[r2SCAN] Gd3Ni2Pb (space group Pmmn): ρ = 9.24 g/cm³, formation energy with respect to competing phases = 81 meV per atom, cohesive energy E_c = 4.44 eV per atom, D(E_F) = 0.54 per eV per atom
[r2SCAN] NaSrSb (space group F-43m): ΔH_f = -0.98 eV per atom
[optB86b-vdW] Ra5Pb2Te4 (space group R-3m): ΔH_f = -1.35 eV per atom
[G₀W₀@r²SCAN, before the exciton] C16H2O6N16Se18S2 (space group P-1): one-shot GW bandgap before subtracting the exciton binding energy = 2.53 eV
[r2SCAN] CsAg3F9 (space group P6/mmm): largest site-resolved magnetic moment = 0.40 μ_B, saturation magnetization = 0.00 T, magnitude of the spin polarization at the Fermi level = 0.00 %, E(lowest non-FM order) − E(FM) = -11 meV per magnetic atom
[r2SCAN] Ba2NiPdO5 (space group P-1): ΔH_f = -1.86 eV per atom
[r2SCAN] Ba2Ge (space group Pnma): volume per atom = 39.0 A^3/atom; vs lab value: volume = 38.42 Å³/atom (diffraction)
[r2SCAN] BaMoO3 (space group P6_3/mmc): ρ = 6.85 g/cm³, formation energy with respect to competing phases = 20 meV per atom, cohesive energy E_c = 5.86 eV per atom, D(E_F) = 0.28 per eV per atom; vs lab value: BaMoO3 (perovskite type, Pm-3m): density = 7.079 g/cm³ (X-ray cell volume)
[r2SCAN] Th2Sc (space group I4/mmm): theoretical band gap = 0.00 eV
[r2SCAN] TiNi2Si2Bi (space group P6_3/mmc): ρ = 7.49 g/cm³, formation energy with respect to competing phases = 306 meV per atom, cohesive energy E_c = 4.56 eV per atom, D(E_F) = 0.46 per eV per atom
[r2SCAN] chalcopyrite copper gallium sulfide (space group I-42d): volume per atom = 18.6 A^3/atom; vs lab value: volume = 18.75 Å³/atom (diffraction)
[r²SCAN+rVV10] Ti2Au5As2 (space group Cmcm): ρ = 12.92 g/cm³, formation energy with respect to competing phases = 44 meV per atom, cohesive energy E_c = 4.33 eV per atom, D(E_F) = 0.48 per eV per atom
[r2SCAN] Fe4In2O9 (space group P-3c1): volume per atom = 10.9 A^3/atom
[r2SCAN] Ca2PtGeP4 (space group P-1): ρ = 4.62 g/cm³, formation energy with respect to competing phases = 70 meV per atom, cohesive energy E_c = 4.29 eV per atom, D(E_F) = 0.02 per eV per atom
[r²SCAN+rVV10] Ti2VTeSe4 (space group P-1): ΔH_f = -1.15 eV per atom
[HSE06] Te2S6 (space group P2_1/c): theoretical E_g^dir = 2.30 eV